DFT results

crystal	symmetry	system	theory	remark	result	experimental value
L10 ZnPt	-	under an applied pressure of 5 GPa	optB88-vdW	without LO-TO splitting	top optical phonon 204 cm⁻¹	-
Cu3LaAl2O6	C2/m	-	r2SCAN meta-GGA	-	hole mass (harmonic mean over directions) 2.089 m_e	-
strontiofluorite (SrF₂)	-	under an applied pressure of 3 GPa	HSE06@PBE	-	theoretical smallest direct gap 9.440 eV	-
D022 HfAl3	I4/mmm	-	DFT (PBE)	-	density of states within about 0.2 eV of the Fermi level 0.322 states/eV per atom; mean Fermi velocity 6.460 10⁵ m/s	-
WGeTi	#107	-	r2SCAN meta-GGA	-	bulk modulus 194 GPa	-
AuLaSb₂	#129	-	PET-OMAD-S (machine-learned potential)	-	volume 25.3 Å³ per atom	volume = 25.66 Å³/atom (diffraction)
AuCuIn	F-43m	-	DFT (PBE)	-	energy of formation 0.09 eV per atom	-
fcc Cu	-	-	MS2	-	volume 11.1 Å³ per atom	volume = 11.49 Å³/atom (180 K, diffraction)
Rh₃Ag	#221	-	PET-OMAD-S (machine-learned potential)	-	bulk modulus 231 GPa	-
YB₂	#191	fixed LuB₂ cell	DFT (PBEsol)	-	theoretical band gap 0.00 eV	unstrained YB2 (P6/mmm): band gap = 0 eV (metallic, no gap)
ScInN2	P-4m2	+1% biaxial strain in the (001) plane	HSE06 hybrid DFT	-	theoretical smallest direct gap 3.034 eV	-
PtRb₂C₂	#164	fixed Cs₂PtC₂ cell	HSE06@PBE	-	theoretical band gap 1.68 eV	-
NbAlC₂	#187	-	PET-OMAD-S (machine-learned potential)	-	bulk modulus 219 GPa	-
zinc-blende ZnS	F-43m	-	DFT (PBEsol)	-	density 4.224 g/cm³; mean distance to the nearest neighbour 2.317 Å; lattice constant a 5.351 Å; mean distance from the S site to its 4 nearest neighbours 2.317 Å	density = 4.09 g/cm³ (β, 300 K), a = 5.41 Å (quoted from Landolt-Börnstein)
FeSi-type OsSi	P213	-	DFT (PBE)	-	volume 13.7 Å³ per atom	volume = 13.22 Å³/atom (diffraction)
Al3Ag	P4/mmm	on the lattice of Ru3Ag	DFT-LDA	doubtful	density of states within about 0.2 eV of the Fermi level 0.291 states/eV per atom; mean Fermi velocity 9.639 10⁵ m/s	-
B3 BeSe	-	uniaxially strained by +1.5% along [111]	PET-OMAD-S+D3(BJ) (machine-learned potential)	-	energy relative to the unstrained cell 1.744 meV/atom; uniaxial stress, positive in tension 2.311 GPa	-
rutile IrO₂	-	-	DFT (PBEsol)	-	density of states within about 0.2 eV of the Fermi level 0.477 states/eV per atom; shear modulus (Hill average) 102.6 GPa; Young's modulus (Hill average) 276.4 GPa; elastic constant C11 332.5 GPa; elastic constant C12 281.8 GPa; elastic constant C13 220.4 GPa	-
SnKSb	#186	-	HSE06 hybrid DFT	-	theoretical band gap 0.72 eV	optical gap = 0.54 eV (from a Tauc plot for an indirect gap, at an unstated temperature, by diffuse reflectance)
cubic CoSe₂	#205	-	PET-OMAD-S (machine-learned potential)	-	longitudinal speed of sound in a polycrystal 5.361 km/s; transverse speed of sound in a polycrystal 3.085 km/s; elastic Debye temperature 407.9 K	Debye temperature = 345 K (calorimetric, low-temperature specific heat)
zinc-blende BP	F-43m	-	SevenNet-l3i5+D3(BJ) (machine-learned potential)	-	volume 11.4 Å³ per atom	volume = 11.77 Å³/atom (diffraction)
delafossite InCuO₂	#166	-	vdW-DF-cx	doubtful: the gap is so narrow that the bands may be inverted	mean electron mass 0.44 electron masses	-
half-Heusler ZnLiAs	-	under an applied pressure of 4 GPa	HSE06@PBE	-	theoretical band gap 1.59 eV	ZnLiAs (F-43m) at ambient pressure: band gap = 1.51 eV (300 K, optical absorption edge)
TaRu2Al	P4/mmm	-	MACE-MPA-0 (machine-learned potential)	-	volume 14.8 Å³ per atom	-